DFT results

Within r²SCAN, Lu2S2Te (P-3m1, trigonal) (lattice parameters set to La2S2Te values) is found to have a calculated band gap of 1.96 eV. Within GGA-PBEsol, Cd2SbI (I-42d, tetragonal) is found to have a volume of 36.7 Å^3/atom. InGaS3 (indium gallium sulfide) (Cmc2_1, orthorhombic) (-3% uniaxial deformation along [100]) was studied in rVV10, where its frequency of the lowest Γ-point optical mode (negative values denote imaginary frequencies) equals 38.63 cm-1. TiVGe (titanium vanadium germanide) (P4/nmm, tetragonal) was studied in PET-MAD-S 1.6 (machine-learned potential), where its volume equals 15.1 Å^3/atom. chalcopyrite CdSnAs2 (I-42d) was studied in HISS, where its volume equals 27.8 Å^3/atom. Within r²SCAN, the Ag-Cu compound AgCu8 (I4/mmm, tetragonal) ((001) biaxial strain, ε = +0.8%) is found to have a volume of 12.2 Å^3/atom. Within HISS, the Sc-Hf-Mo compound ScHfMo4 (F-43m, cubic) (P = 10 GPa) is found to have a frequency of the lowest Γ-point optical mode (negative values denote imaginary frequencies) of 158.2 cm-1. Y3CuZn2 (P-3m1) was studied in SOGGA, where its density of states N(E) averaged over approximately EF ± 0.2 eV equals 1.029 states/eV per atom. Within WC, the La-Sc-Ag compound La2ScAg3 (P4/mmm, tetragonal) is found to have a density of states N(E) averaged over approximately EF ± 0.2 eV of 1.056 states/eV per atom. Within HSE, BiSeO (I4/mmm, tetragonal) is found to have a formation energy from the elements of -0.75 eV/atom. Within HSE, InAl4PSb4 (R3m) (on the lattice of GaAl4PSb4) is found to have a calculated minimum vertical band gap of 0.376 eV. As measured, unstrained SiC (6H, P63mc) has a thermal conductivity of 273 W/(m K) (single crystal, along c, 300 K, semi-insulating). As measured, unstrained SiC (hexagonal α, P63mc) has a thermal conductivity of 490 W/(m K) (single crystal, in the basal plane, 298 K). As measured, unstrained SiC (α, P63mc) has a thermal conductivity of 500 W/(m K) (298 K). 2H-SiC (P6_3mc, hexagonal) (+1% uniaxial deformation along [11-20]) was studied in r²SCAN, where its frequency of the lowest Γ-point optical mode (negative values denote imaginary frequencies) equals 270.6 cm-1, its average lattice thermal conductivity at 300 K equals 438.5 W/mK, its κL (⊥ c, 300 K) equals 461.1 W/mK, its κL along the c axis at 300 K equals 393.2 W/mK and its directionally averaged lattice thermal conductivity at 300 K without isotope scattering equals 492.0 W/mK. Ba3HfZr2O9 (P-3m1) was studied in MACE-MPA-0 (machine-learned potential), where its C44 equals 95.86 GPa, its isotropic Poisson ratio (VRH) equals 0.256, its longitudinal sound speed in the polycrystalline material equals 6.382 km s⁻¹, its vt (polycrystal) equals 3.656 km s⁻¹ and its Debye temperature derived from elastic moduli equals 487.8 K. Within r²SCAN, the Pt-Pb compound PtPb2 (Fm-3m, cubic) is found to have a formation energy from the elements of -0.23 eV/atom. CoIrSb2Te2 (P21) was studied in vdW-DF3-opt1, where its calculated band gap equals 0.34 eV. In experiments on Cu2CdSnSe4 (I-42m), the volume is 24.26 Å³/atom (diffraction). Within HSE, stannite-type Cu2CdSnSe4 is found to have a volume of 24.8 Å^3/atom. Within r²SCAN, MgGa2GeN4 (I-42m, tetragonal) (remark: without LO-TO splitting) is found to have an ω_max(Γ) of 728 cm-1. Within r²SCAN, In3AlGa2P6 (indium aluminum gallium phosphide) (C2/m, monoclinic) is found to have a bulk modulus K of 91 GPa. W2NbSi6 (tungsten niobium silicide) (Fmmm, orthorhombic) was studied in PET-OMAD-S (machine-learned potential), where its volume equals 13.7 Å^3/atom. Within HSE, NaSrAlH6 (sodium strontium aluminum hydride) (F-43m, cubic) is found to have a calculated band gap of 3.62 eV. Ir7Rh2 (P-31m) was studied in MACE-MPA-0 (machine-learned potential), where its formation energy from the elements equals -0.01 eV/atom. In experiments on unstrained SiO2 (P3221), the highest zone-centre phonon is 1157 cm⁻¹ (1.5 K, infrared reflectivity fit). Within r²SCAN, quartz (SiO2) (P3_221, trigonal) ((0001) biaxial strain, ε = +2%) (remark: without LO-TO splitting) is found to have an ω_max(Γ) of 1167 cm-1. Within PET-OMat-S (machine-learned potential), L12 PtPd3 ((001) biaxial strain, ε = -1%) is found to have a frequency of the lowest Γ-point optical mode (negative values denote imaginary frequencies) of 125.0 cm-1. Measurements on unstrained BeO (P63mc) find a band gap of 10.59 eV (ground-state structure, not zinc-blende; at Γ). wurtzite BeO (P6_3mc, hexagonal) (biaxially strained by +2% in the (10-10) plane, cell otherwise fixed) was studied in r²SCAN, where its calculated minimum vertical band gap equals 8.056 eV.